Computed values

According to PBEsol, WPdNi in Cmcm, No. 63 has a volume of 13.3 Å³ per atom.
At the B1WC level, NaLi2AsBr6 in R-3, No. 148 shows a volume of 26.8 Å³ per atom.
According to r2SCAN, NaN3 in C2/m, No. 12 has a volume of 13.8 Å³ per atom.
At the GFN1-xTB (tight binding) level, Zr2Se in P63/mmc, No. 194 (+1.5% equibiaxial strain in (11-20)) (remark: doubtful: it relaxed to a cell whose proportions differ from the given one's by over 8%) shows a volume of 27.4 Å³ per atom. Measurements on unstrained Zr2Se (Pnnm) find a volume of 19.91 Å³/atom (diffraction).
At the PET-OMat-S (machine-learned potential) level, LiSnP in P63mc shows a volume of 20.6 Å³ per atom.
According to LDA, CsTaO3 in Pm-3m has a volume of 13.5 Å³ per atom.
At the MS-PBEl level, WRh2 in Immm, No. 71 shows a volume of 14.3 Å³ per atom.
At the r2SCAN-L level, Sc2Se3 in C2/m, No. 12 shows a volume of 24.0 Å³ per atom.
According to r2SCAN, Mn3CdTe4 in P-43m, No. 215 (remark: not the ground state) has a volume of 33.0 Å³ per atom.
According to revTPSS, Ba2BeN2 in I4/mmm (-1.5% uniaxial strain along [100]) has a volume of 20.2 Å³ per atom.
According to SCAN, SrBe2P2 in I4/mmm, No. 139 has a volume of 16.8 Å³ per atom.
At the SevenNet-l3i5 (machine-learned potential) level, BaSrPtZn in R3m, No. 160 shows a volume of 37.3 Å³ per atom.
At the PBEsol level, HgSnSTe in C2/m, No. 12 shows a volume of 25.3 Å³ per atom.
At the vdW-DF3-opt1 level, ZrPt2S2Te4 in P3m1, No. 156 (under 1.5 GPa) shows a volume of 22.8 Å³ per atom.
According to rev-vdW-DF2, Ge3SSeTe in Cm, No. 8 has a volume of 23.7 Å³ per atom.
At the PBEsol level, ordered Ba0.25Sr0.5Ca0.25O in Cmmm, No. 65 (-2.4% equibiaxial strain in (001)) shows a volume of 16.4 Å³ per atom.
According to r2SCAN, ordered Cs0.2K0.8F in C2/m, No. 12 has a volume of 20.4 Å³ per atom.
According to LDA, RbTlI2 in R3m has a volume of 41.6 Å³ per atom.
At the vdW-DF3-opt2 level, BiO2 in C2/c, No. 15 (uniaxial strain ε = -2.4% along [100]) shows a volume of 14.2 Å³ per atom. Experimentally, unstrained BiO2 (C2/c) has a volume of 13.98 Å³/atom (diffraction).
At the r2SCAN0 level, Lu5YO9 in P31m, No. 157 shows a volume of 12.7 Å³ per atom.
According to PET-OMat-S (machine-learned potential), Ca5NbO6 in C2/m, No. 12 (uniaxial strain ε = -1.2% along [100]) has a volume of 13.5 Å³ per atom.
According to rVV10, ZrSHCl in R3m, No. 160 (uniaxial strain ε = -2.4% along [1-100]) has a volume of 17.1 Å³ per atom.
At the B3LYP level, wolframite-type GaTaO4 (+2.4% equibiaxial strain in (001)) shows a volume of 11.2 Å³ per atom.
At the GFN1-xTB (tight binding) level, α-Ga2O3 in R-3c, No. 167 (+3% equibiaxial strain in (10-10)) shows a volume of 10.8 Å³ per atom. Experimentally, unstrained Ga2O3 (C2/m) has a volume of 10.44 Å³/atom (273 K, diffraction).